Calculated properties

When HfZr₂NbN₄ (Cmmm) is calculated with PET-OMAD-S (machine-learned potential) (remark: without LO-TO splitting), the top zone-centre optical mode is 564 cm-1.
We ran DFT-LDA on zinc-blende cadmium telluride (F4̄3m) (-4.5% uniaxial strain along [111]) (remark: without LO-TO splitting) and found that its top zone-centre optical mode is 159 cm-1. Experimentally, unstrained CdTe (F-43m) has a highest zone-centre phonon of 141 cm⁻¹ (Raman scattering).
We ran DFT (PBE) on B2 AuZn (Pm-3m) (remark: without LO-TO splitting) and found that its top zone-centre optical mode is 128 cm-1.
When zinc-blende CdS (F-43m) (at 2 GPa) is calculated with DFT (PBE) (remark: without LO-TO splitting), the top zone-centre optical mode is 232 cm-1. As measured, CdS (F-43m) has a highest zone-centre phonon of 246 cm⁻¹ (film, 4.1 nm, 100 K, in situ resonant Raman).
When zinc-blende AlAs (F-43m) is calculated with DFT (PBEsol) (remark: without LO-TO splitting), the top zone-centre optical mode is 353 cm-1. In experiments on it, the highest zone-centre phonon is 363 cm⁻¹ (zinc blende, Raman).
We ran GFN1-xTB (tight binding) on SnGeSi6 (R3m) (remark: without LO-TO splitting) and found that its top zone-centre optical mode is 453 cm-1.
When SrPbZr2O6 (Pmm2) is calculated with MACE-MPA-0 (machine-learned potential) (remark: without LO-TO splitting), the top zone-centre optical mode is 719 cm-1.
When YSc₄N₅ (R3̄m) is calculated with PET-OMat-S (machine-learned potential) (remark: without LO-TO splitting), the top zone-centre optical mode is 617 cm-1.